Calculated properties

PBE+D3(BJ) run on ordered WS1.5Se0.5 in Cm, no. 8, -0.5% uniaxial strain along [010] finished: cell volume per atom = 17.9 Å3/atom
PET-OMat-S (machine-learned potential) run on NbTe4 in P4/mcc, no. 124 finished: cell volume per atom = 30.0 Å3/atom; vs experimental value: volume 28.88 Å³/atom (diffraction)
PBE+D3(BJ) run on AlB7N8 in Cm, no. 8 finished: cell volume per atom = 9.7 Å3/atom
PBEsol run on Bi2O2S in I4/mmm, no. 139 finished: cell volume per atom = 17.4 Å3/atom
PBEsol run on ordered Ge0.25Si0.75 in Fmm2, no. 42, -0.5% uniaxial strain along [001] finished: cell volume per atom = 21.9 Å3/atom
PBE+D3 run on ordered Ca2Sb0.5As0.5 in I4mm, no. 107 finished: cell volume per atom = 29.1 Å3/atom
PBEsol run on N4Zr3 in I-43d, no. 220 finished: cell volume per atom = 15.6 Å3/atom
SevenNet-l3i5 (machine-learned potential) run on tetragonal GeO2, at 4.5 GPa finished: cell volume per atom = 9.5 Å3/atom; vs experimental value: GeO2 (P42/mnm) at ambient pressure: volume 9.20 Å³/atom (diffraction)
PET-OMat-S (machine-learned potential) run on CeZr in R-3m, no. 166 finished: cell volume per atom = 25.6 Å3/atom
PBEsol run on AlFe2Mn in I4/mmm, no. 139 finished: cell volume per atom = 11.0 Å3/atom
PBEsol run on W in Im-3m, -0.5% biaxial strain in the (110) plane finished: cell volume per atom = 15.6 Å3/atom; vs experimental value: unstrained W (Im-3m): volume 15.85 Å³/atom (298 K, diffraction)
PET-OMat-S (machine-learned potential) run on Cu3Fe in P4/mmm, no. 123 (remark: doubtful) finished: cell volume per atom = 12.0 Å3/atom
PBEsol run on C4Mo3Nb3 in P4mm, no. 99, +1.6% biaxial strain in the (001) plane finished: cell volume per atom = 12.3 Å3/atom
LDA run on GeN2Zn in P21/c, no. 14, +1% uniaxial strain along [100] finished: cell volume per atom = 11.6 Å3/atom; vs experimental value: unstrained GeN2Zn (Pna21): volume 11.40 Å³/atom (diffraction)
PBEsol run on LaNbO8TaY in P2, no. 3, +1.5% biaxial strain in the (001) plane finished: cell volume per atom = 13.0 Å3/atom
MACE-MPA-0 (machine-learned potential) run on CMg3O in Cmme, no. 67, at 8 GPa finished: cell volume per atom = 12.8 Å3/atom